DFT results

Within DFT-r2SCAN, ordered RbBe4As0.5P2.5 (space group P2/m) is found to have a calculated band gap of 1.0 eV.

Within WC, the (100) surface of TiFePt2 (space group I4/mmm) (5.8 Å film) (remark: doubtful) is found to have a calculated band gap of 0.0 eV.

a (100)-oriented Sn2Nb surface (space group I4/mmm) (9.1 Å film) was studied in HSEsol, where its calculated band gap equals 0.0 eV. Experimentally, bulk Sn2Nb (Fddd) has a band gap of 0 eV (a metal, no gap).

a (110)-oriented Ga2AuPtLa surface (space group P4/nmm) (4.4 Å film) was studied in DFT-HSE06, where its calculated band gap equals 0.0 eV.

A sheet of VOF3 (space group P21/c) (1 layer) was studied in HSE06+D3(BJ), where its calculated band gap equals 5.5 eV.

Within DFT-HSE06, the (11-20) surface of CaRhSb2 (space group R3m) (8.5 Å film) is found to have a calculated band gap of 0.2 eV.

Within DFT-PBEsol, FeRuP2 (space group Pmc21) is found to have a calculated band gap of 0.0 eV.

Within HISS, Mn3B4 (space group C2/m) is found to have a calculated band gap of 0.0 eV. In experiments on Mn3B4 (Immm), the band gap is 0 eV (metallic, no gap).

Within DFT-PBEsol, TiZr2Mg2 (space group I4/mmm) is found to have a calculated band gap of 0.0 eV.

Within TM, the (010) surface of FePdSb4 (space group P21/c) (9.5 Å film) is found to have a calculated band gap of 0.0 eV.

Within DSH, HgMg3Te4 (space group Pmm2) is found to have a calculated band gap of 2.5 eV.

a (110)-oriented YMg5Ba4 surface (space group P4/mmm) (8.7 Å film) was studied in DFT-PBEsol, where its calculated band gap equals 0.0 eV.

TiZrGe (space group I4/mmm) was studied in DFT-HSE06, where its calculated band gap equals 0.0 eV.

Within HISS, the (010) surface of Ag5In2Sn2 (space group P-1) (20.3 Å film) is found to have a calculated band gap of 0.0 eV.

Within r2SCAN+SOC, ZnHg2Te3 (space group Cc) is found to have a calculated band gap of 0.0 eV.

Within DFT-HSE06, a (010)-oriented Ga2InPSb2 surface (space group Cm) (8.5 Å film) is found to have a calculated band gap of 1.5 eV.

Within DFT-PBEsol, Al3NiLu2LaGe2 (space group Amm2) is found to have a calculated band gap of 0.0 eV.

Within HISS, Sn3AgNi3 (space group Cm) is found to have a calculated band gap of 0.0 eV.

Within DFT-HSE06, ordered Ba0.5Ca0.5B2F8 (space group C2/m) is found to have a calculated band gap of 10.4 eV.

Within DFT (LDA), PtGeS4 (space group P2/m) (remark: doubtful: it relaxed to a cell whose proportions differ from the given one's by over 8%) is found to have a calculated band gap of 0.3 eV.

Within DFT-HSE06, a (100)-oriented In2AuBaSi surface (space group I4mm) (6.9 Å film) is found to have a calculated band gap of 0.0 eV.

Within HISS, the (11-20) surface of Ti2N (space group P-31m) (10.2 Å film) is found to have a calculated band gap of 0.0 eV.

Sr2SiO4 (space group Fddd) was studied in PBEsol+D3(BJ), where its calculated band gap equals 3.9 eV.

Y8Co3CuS4 (space group Cm) was studied in DFT-HSE06, where its calculated band gap equals 0.0 eV.